DFT results

With r²SCAN, we obtain for Co2GaAl (Fm-3m) a largest atomic magnetic moment of 0.70 μ_B, a μ_0M_s of 0.00 T, a Fermi-level spin polarization magnitude of 0.00 % and an energetic preference for ferromagnetism over the lowest-lying alternative ordering of -34 meV per magnetic atom.

Calculations on NASICON NaMo2(PO4)3 with r²SCAN+rVV10 yield a largest atomic magnetic moment of 1.04 μ_B and a μ_0M_s of 0.00 T.

With r²SCAN, we obtain for Co2PtGe4As2 (P21/c) (remark: the magnetic order is undecided) a largest atomic magnetic moment of 0.63 μ_B, a μ_0M_s of 0.07 T, a Fermi-level spin polarization magnitude of 28 % and an energetic preference for ferromagnetism over the lowest-lying alternative ordering of 4 meV per magnetic atom.

Calculations on the Fe-Ni-Zn compound Fe3Ni4Zn (P4/mmm) with r²SCAN yield a largest atomic magnetic moment of 3.04 μ_B, a μ_0M_s of 1.46 T, a Fermi-level spin polarization magnitude of 47 % and an energetic preference for ferromagnetism over the lowest-lying alternative ordering of 62 meV per magnetic atom.

With r²SCAN, we obtain for V2MnSi6 (C222) a largest atomic magnetic moment of 1.18 μ_B, a μ_0M_s of 0.10 T, a Fermi-level spin polarization magnitude of 83 % and an energetic preference for ferromagnetism over the lowest-lying alternative ordering of 19 meV per magnetic atom.

With r²SCAN, we obtain for Sc4Ta2C5 (scandium tantalum carbide) (P-3m1) (remark: the magnetic order is undecided) a largest atomic magnetic moment of 0.27 μ_B, a μ_0M_s of 0.02 T, a Fermi-level spin polarization magnitude of 2 % and an energetic preference for ferromagnetism over the lowest-lying alternative ordering of 0.0 meV per magnetic atom.

With r²SCAN, we obtain for LiGdAg3Ir3(SO4)8 (C2) (remark: the magnetic order is undecided) a largest atomic magnetic moment of 6.83 μ_B, a μ_0M_s of 0.13 T and an energetic preference for ferromagnetism over the lowest-lying alternative ordering of 0.0 meV per magnetic atom.

Calculations on La2BC (P42/m) with r²SCAN (remark: the magnetic order is undecided) yield a largest atomic magnetic moment of 0.01 μ_B, a μ_0M_s of 0.02 T and a Fermi-level spin polarization magnitude of 15 %.

With r²SCAN, we obtain for Ra2CeOsO6 (P63/mmc) a largest atomic magnetic moment of 0.57 μ_B, a μ_0M_s of 0.00 T and an energetic preference for ferromagnetism over the lowest-lying alternative ordering of -6 meV per magnetic atom.

Calculations on Sr7Cu16CdO24 (P2/m) with r²SCAN+U yield a largest atomic magnetic moment of 0.59 μ_B and a μ_0M_s of 0.00 T.

With r²SCAN, we obtain for the Hf-Ta-Pd compound Hf5TaPd8 (P4/mmm) a largest atomic magnetic moment of 0.66 μ_B, a μ_0M_s of 0.00 T, a Fermi-level spin polarization magnitude of 0.00 % and an energetic preference for ferromagnetism over the lowest-lying alternative ordering of -34 meV per magnetic atom.

With r²SCAN+U, we obtain for Sc4V3SiO16 (C222) (remark: the magnetic order is undecided) a largest atomic magnetic moment of 0.16 μ_B, a μ_0M_s of 0.04 T, a Fermi-level spin polarization magnitude of 84 % and an energetic preference for ferromagnetism over the lowest-lying alternative ordering of 1 meV per magnetic atom.

With r²SCAN, we obtain for MnRh2B (manganese rhodium boride) (Pnma) a largest atomic magnetic moment of 3.63 μ_B, a μ_0M_s of 0.00 T, a Fermi-level spin polarization magnitude of 0.00 % and an energetic preference for ferromagnetism over the lowest-lying alternative ordering of -73.9 meV per magnetic atom.

Calculations on MnV2O7 (Pa-3) with r²SCAN+U yield a largest atomic magnetic moment of 2.46 μ_B, a μ_0M_s of 0.00 T and an energetic preference for ferromagnetism over the lowest-lying alternative ordering of -10 meV per magnetic atom.

With r²SCAN+rVV10, we obtain for the Sc-Ta-W-Re compound Sc2Ta2W3Re2 (I4mm) (remark: the magnetic order is undecided) a largest atomic magnetic moment of 0.53 μ_B, a μ_0M_s of 0.06 T, a Fermi-level spin polarization magnitude of 8 % and an energetic preference for ferromagnetism over the lowest-lying alternative ordering of 0.0 meV per magnetic atom.

With r²SCAN, we obtain for KCu3O4 (potassium copper oxide) (P4/mmm) a largest atomic magnetic moment of 0.53 μ_B, a μ_0M_s of 0.00 T and an energetic preference for ferromagnetism over the lowest-lying alternative ordering of -100 meV per magnetic atom.

With r²SCAN, we obtain for the Mg-Fe-Ir compound Mg2FeIr2 (P4/nmm) a largest atomic magnetic moment of 3.20 μ_B, a μ_0M_s of 0.00 T, a Fermi-level spin polarization magnitude of 0.00 % and an energetic preference for ferromagnetism over the lowest-lying alternative ordering of -4 meV per magnetic atom.

With r²SCAN, we obtain for Mn2B (P4/nmm) a largest atomic magnetic moment of 3.09 μ_B, a μ_0M_s of 0.00 T, a Fermi-level spin polarization magnitude of 0.00 % and an energetic preference for ferromagnetism over the lowest-lying alternative ordering of -104 meV per magnetic atom.

With HSE06, we obtain for Ni5O6 (nickel oxide) (C2/m) a largest atomic magnetic moment of 1.67 μ_B, a μ_0M_s of 0.00 T and an energetic preference for ferromagnetism over the lowest-lying alternative ordering of -56 meV per magnetic atom.

With HSE06, we obtain for Ca7CuV4O12 (calcium copper vanadium oxide) (P3m1) a largest atomic magnetic moment of 2.23 μ_B, a μ_0M_s of 0.00 T and an energetic preference for ferromagnetism over the lowest-lying alternative ordering of -69 meV per magnetic atom.

With r²SCAN+rVV10, we obtain for Ba7RuBi2 (Cmc21) (remark: the magnetic order is undecided) a largest atomic magnetic moment of 0.11 μ_B, a μ_0M_s of 0.05 T and a Fermi-level spin polarization magnitude of 26 %.

Calculations on Sr3Fe2O7 (I4/mmm) with r²SCAN+U (remark: the magnetic order is undecided) yield a largest atomic magnetic moment of 3.48 μ_B, a μ_0M_s of 0.62 T, a Fermi-level spin polarization magnitude of 100 % and an energetic preference for ferromagnetism over the lowest-lying alternative ordering of 1.5 meV per magnetic atom. When Sr3Fe2O7 (I4/mmm) is measured, the ordered moment is 3.58 μB (for Fe, give or take 0.11, the in-plane moment of an elliptical helix, smaller along c, at 10 K, by neutron diffraction, on a single crystal).

Calculations on Ba3VSe5 (barium vanadium selenide) (Pnma) with r²SCAN+rVV10 yield a largest atomic magnetic moment of 0.95 μ_B, a μ_0M_s of 0.00 T and an energetic preference for ferromagnetism over the lowest-lying alternative ordering of -3 meV per magnetic atom.

With r²SCAN, we obtain for Fe6SiSb3 (P63/m) a largest atomic magnetic moment of 2.70 μ_B, a μ_0M_s of 1.07 T, a Fermi-level spin polarization magnitude of 45 % and an energetic preference for ferromagnetism over the lowest-lying alternative ordering of 71 meV per magnetic atom.